DFT results

crystal & symmetry & case & functional & result & experimental value \\
\hline
ordered Ga0.5Al0.5N(120) & Pna2_1 & - & DFT-r2SCAN & surface energy 2.1 J/m² & - \\
C5 Rh3 Sr4 & C2/m & - & DFT-PBEsol & bulk modulus 79 GPa & - \\
ullmannite-type IrSbSe & - & temperature: 300, mass of: Ir, mass: 102.9 & Boltzmann equation in r2SCAN+rVV10, with Ir's mass set to 102.9 & share of the lattice thermal conductivity that is tunnelling between modes at 300 K by the Boltzmann equation in r2SCAN, with one element's mass changed 0.55 %; share of the heat-carrying phonons' scattering that is by four-phonon collisions at 300 K by the Boltzmann equation in r2SCAN, with one element's mass changed 2.9 %; free path beyond which half of the heat is carried at 300 K by the Boltzmann equation in r2SCAN, with one element's mass changed 105.6 nm; lattice thermal conductivity along a at 300 K by the Boltzmann equation in r2SCAN, with one element's mass changed 20.78 W/(m K); lattice thermal conductivity along b at 300 K by the Boltzmann equation in r2SCAN, with one element's mass changed 20.78 W/(m K); lattice thermal conductivity along c at 300 K by the Boltzmann equation in r2SCAN, with one element's mass changed 20.78 W/(m K) & - \\
pabstite (BaSnSi3O9) & - & (11-20) surface plane & DFT-r2SCAN & surface energy 1.6 J/m² & - \\
Sc5As4Te & Immm & - & DFT-r2SCAN & net magnetic moment 0.0 μB per atom & - \\
tetradymite-type Sb2Te2Se & R-3m & - & HSE06+D3 & volume 30 Å³ per atom & volume = 30.32 Å³/atom (302 K, diffraction) \\
calcite-type InBO3 & - & - & a photodiode's simulation (drift-diffusion, with HSE06's gap and AMSET on r2SCAN's bands) & photodiode bandwidth 3.77 GHz; bandwidth-efficiency product 3.77 GHz; saturation current density 332.3 A/cm²; quantum efficiency at 193 nm 100 % & - \\
BaSr3Zr4O12 & I4mm & - & r2SCANh & formation energy -3.6 eV per atom & - \\
In5 S6 Tl1 & P2_1/m & - & Boltzmann equation in r2SCAN+rVV10 & share of the lattice thermal conductivity that is tunnelling between modes at 300 K by the Boltzmann equation in r2SCAN 33.00 %; ratio of the best direction's lattice thermal conductivity to the worst's at 300 K by the Boltzmann equation in r2SCAN 2.51; lattice thermal conductivity in its worst direction at 300 K by the Boltzmann equation in r2SCAN 0.38 W/(m K); mean width of the phonons, as a share of their frequency, at 300 K by the Boltzmann equation in r2SCAN 7.80 %; mean lattice thermal conductivity at 300 K by the Boltzmann equation in r2SCAN 0.62 W/(m K) & - \\
sapphire (Al2O3) & - & - & Boltzmann equation in r2SCAN & share of the lattice thermal conductivity that is tunnelling between modes at 300 K by the Boltzmann equation in r2SCAN 1.71 %; ratio of the best direction's lattice thermal conductivity to the worst's at 300 K by the Boltzmann equation in r2SCAN 1.10; lattice thermal conductivity in its worst direction at 300 K by the Boltzmann equation in r2SCAN 34.64 W/(m K); mean width of the phonons, as a share of their frequency, at 300 K by the Boltzmann equation in r2SCAN 0.73 %; mean lattice thermal conductivity in r2SCAN at 300 K 35.8 W/(m K) & thermal conductivity = 35 W/(m K) (α, ceramic, 273 K) \\
Bi2 Ge2 O7 & C2/m & - & a calculation of effective masses (r2SCAN on HSE06's structure, without spin-orbit coupling) & holes' distance to the next band at their edge 1.37 eV & - \\
Cd2 Ge1 S4 & I-4 & - & DFT-r2SCAN & net magnetic moment 0.0 μB per atom & - \\